Compound; Symmetry; Case; Theory; Remark; Result; measured
monoclinic Li₂BaCaSbAs; C2/m; -; SCAN+rVV10; -; hole eff. mass (directional harmonic avg.) 0.210 mₑ; -
trigonal Li₄Se₃S; P3m1; -; HSE06 hybrid DFT; -; "lattice constant a 4.134 Å; cell parameter along the c axis 10.04 Å; density 3.315 g/cm³; average nearest-neighbour interatomic distance 2.514 Å; minimum first-shell distance around Li 2.586 Å; longest Li–neighbour distance in the first coordination sphere 2.737 Å"; -
cubic TiAuZnAl; F4̄3m; -; HSE03+SOC; -; computed bandgap 0.00 eV; -
kyawthuite (SbBiO₄); -; -; DFT-LDA; -; computed smallest valence-to-conduction band gap at the same k-point 2.474 eV; -
Y2LuAlS6; R3; -; MACE-MPA-0+D3(BJ) (machine-learned potential); without LO-TO splitting; highest phonon wavenumber at q = 0 (without LO–TO splitting) 353 cm^-1; -
trigonal RbZnLuBr₆; P312; -; DFT (PBEsol); -; bulk modulus B_0 15 GPa; -
orthorhombic Ba₂SnF₆; Immm; -; r2SCAN meta-GGA; without LO-TO splitting; highest phonon wavenumber at q = 0 (without LO–TO splitting) 310 cm^-1; -
rhombohedral KBaSrO₆I; R3; -; DFT (PBEsol); doubtful; hole eff. mass (directional harmonic avg.) 3.729 mₑ; -
hexagonal AgCu; P6₃/mmc; -; DFT-LDA; -; min. optical phonon freq. at Γ (imag. as negative) 96.82 cm^-1; -
tetragonal Sc₂HfInC; P4/mmm; uniaxial strain ε = +1.5% along [110]; MACE-MPA-0 (machine-learned potential); -; min. optical phonon freq. at Γ (imag. as negative) 77.61 cm^-1; -
rhombohedral barium hexafluoronickelate(IV); R3̄m; uniaxial strain ε = +1% along [11̄00]; WC; -; average volume per atom 13.5 Å³ per atom; -
rhombohedral GaAlNAs; R3m; -; DFT (PBEsol); -; enthalpy of formation -0.30 eV per atom; -
Ni5AlAs; P4/mmm; -; DFT-LDA; -; electronic density of states near the Fermi level (within about 0.2 eV) 0.203 states/eV per atom; -
tetragonal Ta₃Tl; P4/mmm; at p = 3 GPa; HSE06 hybrid DFT; without LO-TO splitting; highest phonon wavenumber at q = 0 (without LO–TO splitting) 191 cm^-1; -
tetragonal Hf₄AgZn; P4/mmm; -; r2SCAN meta-GGA; -; enthalpy of formation -0.15 eV per atom; -
rhombohedral CsRbHCl; R3m; biaxial ε_∥ = -0.8%, (0001) plane; DFT (PBEsol); -; average volume per atom 33.1 Å³ per atom; -
monoclinic WVSiGe₃; Cm; -; DFT (PBEsol); without LO-TO splitting; highest phonon wavenumber at q = 0 (without LO–TO splitting) 345 cm^-1; -
Ag2ZnGeTe2Se2; P1; -; PET-MAD-S 1.6 (machine-learned potential); -; "polycrystalline shear modulus in the Voigt-Reuss-Hill approximation 15.22 GPa; Young's modulus (Voigt–Reuss–Hill average) 41.16 GPa; isotropic Poisson ratio (VRH) 0.352; longitudinal wave velocity of the polycrystalline aggregate 3.401 km/s; shear sound speed (polycrystalline) 1.624 km/s; elastic Debye temperature θ_D 180.0 K"; -
monoclinic In₂AlGaS₄; Cm; biaxial ε_∥ = -0.5%, (010) plane; DFT (PBEsol); -; average volume per atom 22.9 Å³ per atom; -
trigonal ZrWS₂Te₂; P3m1; lattice fixed to that of TiWS₂Te₂; r²SCAN+rVV10; -; min. optical phonon freq. at Γ (imag. as negative) 24.93 cm^-1; -
rhombohedral silicon phosphide; R3̄m; biaxial ε_∥ = +2%, (0001) plane; r²SCAN+D3(BJ); -; computed bandgap 0.47 eV; unstrained SiP (Cmc21): band gap 1.71 eV
hexagonal InGaBP₃; P6₃mc; -; DFT (PBEsol); -; average volume per atom 18.7 Å³ per atom; -
monoclinic LaYSc₂Au₄Si₄; C2/m; -; r2SCAN meta-GGA; -; average volume per atom 20.0 Å³ per atom; -
monoclinic In₆P₄SbAs; Cm; biaxial ε_∥ = -1.5%, (010) plane; DFT (PBEsol); -; min. optical phonon freq. at Γ (imag. as negative) 29.24 cm^-1; -
VTe2; P-3m1; +3.6% shear strain between [1-100] and [0001]; r²SCAN+SOC; doubtful: the cells may be in different spin or electronic states, so their differences needn't come from the stated change; "electronic density of states near the Fermi level (within about 0.2 eV) 0.701 states/eV per atom; largest single-site spin moment (m_max) 1.673 μ_B"; -
Sc2PdAl3; R-3m; -; DFT (PBEsol); -; enthalpy of formation -0.71 eV per atom; -
tetragonal PtCoNi₂Si₂; P4mm; -; HSE06 hybrid DFT; -; computed bandgap 0.00 eV; -
tetragonal YHf₂TaO₈; I4̄m2; -; MACE-MPA-0 (machine-learned potential); -; average volume per atom 13.9 Å³ per atom; -
trigonal K₃F₂Cl; P3̄m1; -; r2SCAN meta-GGA; -; effective mass of electrons 0.53 mₑ; -
tetragonal FePt₂Ni; P4/mmm; uniaxial strain ε = -1.5% along [001]; HSE06 hybrid DFT; -; net spin moment 1.43 μB/atom; -
monoclinic Y₂HfTiN₂O₄; C2; -; WC; -; average volume per atom 12.2 Å³ per atom; -
cubic Sr₃GeO₅; P4̄3m; at p = 15 GPa; HSE06 hybrid DFT; -; computed bandgap 4.17 eV; -